## Tl3VS4 (I-43m)
PET-OMat-S (machine-learned potential) results
atomic volume: 28.4 A^3/atom
experiment: volume 26.41 Å³/atom (diffraction)

## tetragonal YSi2, +1.5% biaxial strain in the (001) plane
PET-OMat-S (machine-learned potential) results
lowest q = 0 optical phonon frequency ν_opt (minus sign if imaginary): 99.74 1/cm

## Mo6IrAl (Pm-3)
r²SCAN results
atomic volume: 15.2 A^3/atom

## KIBr2 (P63/mmc)
SevenNet-l3i5 (machine-learned potential) results
E_f: -1.06 eV per atom

## orthorhombic Cd2SnO4, -2.4% biaxial strain in the (100) plane
r2SCAN+SOC results
calculated Eg^dir: 1.210 eV

## Ba3SiSe3SO (Cm)
HSE results
calculated band gap: 3.62 eV

## Ru
WC results
density of states within about 0.2 eV of the Fermi energy: 0.813 states/eV per atom
⟨vF⟩: 6.448 10⁵ m/s

## Zn2SnTe2Se2 (P2), at 2 GPa
GGA-PBEsol results
remark: without LO-TO splitting
highest-frequency Γ mode without LO–TO splitting: 221 1/cm

## Ta4GaSi (I422), on the lattice of Zr4GaSi
GGA-PBEsol results
bulk resistivity at room temperature: 100.8 μΩ cm

## Cr2Ni (Fd-3m)
GGA-PBEsol results
density of states within about 0.2 eV of the Fermi energy: 0.991 states/eV per atom

## Sb2SSeTe (P21/m)
LDA results
remark: without LO-TO splitting
highest-frequency Γ mode without LO–TO splitting: 248 1/cm

## Zr3TaSi4 (Pm)
r2SCAN-L results
atomic volume: 16.9 A^3/atom

## BaHfN2 (I-42d)
OFR2 results
remark: doubtful
electron effective mass: 0.36 m_e

## YScGa2N4 (P4/mmm)
vdW-DF3-opt1 results
atomic volume: 11.6 A^3/atom

## ScInSb2Se6 (R3m)
LDA results
E_f: -0.66 eV per atom

## CsAuCdSe2 (Cmme), +1.5% biaxial strain in the (001) plane, other dimensions held
GGA-PBEsol results
static k value: 12.5

## V2Pd8NiRu (C2/m)
r²SCAN results
lowest q = 0 optical phonon frequency ν_opt (minus sign if imaginary): -94.08 1/cm

## HfTiO6 (Pm)
PBEsol+DMFT results
maximum long-time d-shell magnetic moment in the paramagnetic phase: 0.000 μ_B
largest instantaneous d-electron local moment: 1.159 μ_B

## Pb4MgS5 (R-3m)
r²SCAN results
calculated Eg^dir: 0.928 eV

## RbLaF4 (P4/mmm)
HSE results
calculated band gap: 8.60 eV

## SrAg2GaGe (I4mm)
HISS results
density of states within about 0.2 eV of the Fermi energy: 0.314 states/eV per atom

## Hf2N2Te (Immm)
r²SCAN results
remark: doubtful: two programs disagree under PBEsol
hole eff. mass (directional harmonic avg.): 0.668 m_e

## SrMgAsH (P3m1)
revTPSS results
E_f: -0.88 eV per atom

## Li2TlAsI6 (R-3), -1% uniaxial strain along [0001]
DD-r2SCANH results
calculated band gap: 2.93 eV

## FeMo3Al2 (P3m1)
GGA-PBEsol results
remark: not the ground state
bulk elastic modulus: 198 GPa

## YLuPSbO8 (I-4m2)
SevenNet-0+D3(BJ) (machine-learned potential) results
atomic volume: 13.1 A^3/atom

## Sc3In3Al2N8 (P2/m), -3% uniaxial strain along [010]
GGA-PBEsol results
remark: without LO-TO splitting
highest-frequency Γ mode without LO–TO splitting: 676 1/cm

## SnGeSi6 (R3)
GGA-PBEsol results
remark: doubtful
bulk resistivity at room temperature: 151.6 μΩ cm

## CuGaSn2O6 (R3)
MACE-MPA-0 (machine-learned potential) results
remark: without LO-TO splitting
highest-frequency Γ mode without LO–TO splitting: 568 1/cm

## HfTiAl6 (P4/mmm)
r²SCAN results
bulk resistivity at room temperature: 10.3 μΩ cm

## PdTeSe (Pmn21)
HSE results
remark: doubtful: it includes the strain energy of another functional's geometry
structural energy difference relative to the P3m1 form: 40.73 meV per atom

## IrRh2Al3 (P4/mmm)
AM05+SOC results
calculated band gap: 0.00 eV